Calculated properties

[r2SCAN+rVV10] L12 PtNi₃ (Pm-3m), Ta-on-Ni substitution, 1 in 24: density of electronic states g(E) within roughly 0.4 eV on either side of the Fermi level = 1.091 states/eV per atom, spin polarization near EF = -68.57 %, net spin magnetization integrated over the cell = 19.93 μ_B, maximum site-projected spin moment = 0.958 μ_B
[MACE-MPA-0 (machine-learned potential)] In3Au2P5 (C2/m): Debye temperature ΘD from the average sound velocity = 244.8 K
[optPBE-vdW] Sc2NS (P63/mmc): density of electronic states g(E) within roughly 0.2 eV on either side of the Fermi level = 0.415 states/eV per atom
[HSE06 hybrid DFT] (010) TeSO₄ surface (Ima2), 12.3 Å film: calculated band gap = 4.18 eV
[r2SCAN meta-GGA] Ni₆SnGeSe₈ (Imm2): D_calc = 6.007 g/cm3, average distance from each atom to its closest neighbor = 2.336 Å, a-axis lattice constant = 7.613 Å, b-axis lattice constant = 7.796 Å, lattice constant c = 10.95 Å, mean separation ⟨d⟩ between germanium and its 4 closest neighbors = 2.475 Å
[r2SCAN+D3(BJ)] (10-10) HfN surface (P6₃/mmc), 8.1 Å film (remark: doubtful): density of electronic states g(E) within roughly 0.2 eV on either side of the Fermi level = 0.318 states/eV per atom
[DFT-LDA] Ag₂ZnAsS₄ (I-4), neutral Ag vacancy (site 1 of 2), 32-atom cell: density of electronic states g(E) within roughly 0.4 eV on either side of the Fermi level = 0.306 states/eV per atom
[PET-MAD-S 1.6 (machine-learned potential)] Ge (I4/mmm) (remark: doubtful: it relaxed to a cell whose proportions differ from the given one's by over 8%): atomic volume = 19.0 Å³ per atom [experiment: Ge (Fd-3m): volume = 22.63 Å³/atom (diffraction)]
[r2SCAN meta-GGA] LaNiAuSn₂ (Cmme), Bi-on-Sn substitution (5-fold site), 1 in 12: a-axis lattice constant = 6.489 Å, b-axis lattice constant = 6.511 Å, lattice constant c = 10.49 Å, average distance from the dopant site to its 5 nearest neighbors = 2.857 Å, relative change in volume per atom = 0.863 %
[DFT (PBEsol)] MnCo₂Al₃ (P4/mmm): magnetic moment = 0.30 μB per atom
[WC] SnO₂ (P6₃22) (remark: doubtful: it includes the strain energy of another functional's geometry): formation energy from the elements = -1.21 eV atom⁻¹ [experiment: SnO2 (tetragonal, P42/mnm): formation enthalpy = -580.7 kJ/mol (298 K)]
[HISS+SOC] MoPtPdNi (P4mm), (110) surface, 5.7 Å film: WF = 4.81 eV